Computed values

Within the RPA on the bulk modulus (on r2SCAN's orbitals), cubic Hf<sub>4</sub>BN<sub>3</sub> (space group Pm-3m, No. 221) is found to have a B<sub>RPA</sub> of 256 GPa. delafossite LaCuO<sub>2</sub> was studied in the RPA on the bulk modulus (on r2SCAN's orbitals), where its B<sub>RPA</sub> equals 108.8 GPa. In experiments on it, the bulk modulus is 154 GPa (delafossite, powder, 298 K, 3rd-order Birch-Murnaghan fit, high-pressure XRD). rhombohedral Ca<sub>2</sub>RhCu<sub>3</sub> (space group R-3m, No. 166) was studied in the RPA on the bulk modulus (on r2SCAN's orbitals), where its B<sub>RPA</sub> equals 83 GPa. Within the RPA on the bulk modulus (on r2SCAN's orbitals), tetragonal Ta<sub>2</sub>Mo<sub>3</sub> (space group I4/mmm, No. 139) is found to have a B<sub>RPA</sub> of 246 GPa. tetragonal Sr<sub>5</sub>P<sub>2</sub>O<sub>2</sub> (space group P4/mmm, No. 123) was studied in the RPA on the bulk modulus (on r2SCAN's orbitals), where its B<sub>RPA</sub> equals 57.2 GPa. MgS (space group F-43m) was studied in the RPA on the bulk modulus (on r2SCAN's orbitals), where its B<sub>RPA</sub> equals 62.7 GPa. Experimentally, MgS (Fm-3m) has a bulk modulus of 78.9 GPa (powder, high-pressure equation of state). Within the RPA on the bulk modulus (on r2SCAN's orbitals), cubic silicon monotelluride (SiTe) (space group Fm-3m, No. 225) is found to have a B<sub>RPA</sub> of 54.2 GPa. Within the RPA on the bulk modulus (on r2SCAN's orbitals), tetragonal Ta<sub>3</sub>Ga<sub>2</sub> (space group P4/mbm, No. 127) is found to have a B<sub>RPA</sub> of 197 GPa. Within the RPA on the bulk modulus (on r2SCAN's orbitals), cubic HfTa<sub>3</sub>C<sub>4</sub> (space group Pm-3m, No. 221) is found to have a B<sub>RPA</sub> of 317 GPa. Within the RPA on the bulk modulus (on r2SCAN's orbitals), cubic Hf<sub>3</sub>InN (space group Pm-3m, No. 221) is found to have a B<sub>RPA</sub> of 156 GPa. Within the RPA on the bulk modulus (on r2SCAN's orbitals), Ca2AuN (space group Cmcm) is found to have a B<sub>RPA</sub> of 65 GPa. Within the RPA on the bulk modulus (on r2SCAN's orbitals), trigonal Sc<sub>2</sub>ZrN<sub>3</sub> (space group P-3m1, No. 164) is found to have a B<sub>RPA</sub> of 231 GPa. PbTi2O6 (space group P-31m) was studied in the RPA on the bulk modulus (on r2SCAN's orbitals), where its B<sub>RPA</sub> equals 187 GPa. monoclinic Hf<sub>5</sub>ZrN<sub>5</sub> (space group C2/m, No. 12) was studied in the RPA on the bulk modulus (on r2SCAN's orbitals), where its B<sub>RPA</sub> equals 250 GPa. Within the RPA on the bulk modulus (on r2SCAN's orbitals), orthorhombic Sc<sub>4</sub>Bi<sub>3</sub>Se (space group Cmmm, No. 65) is found to have a B<sub>RPA</sub> of 69.2 GPa. Within the RPA on the bulk modulus (on r2SCAN's orbitals), monoclinic Hf<sub>2</sub>BeSi (space group P2<sub>1</sub>/m, No. 11) is found to have a B<sub>RPA</sub> of 150 GPa.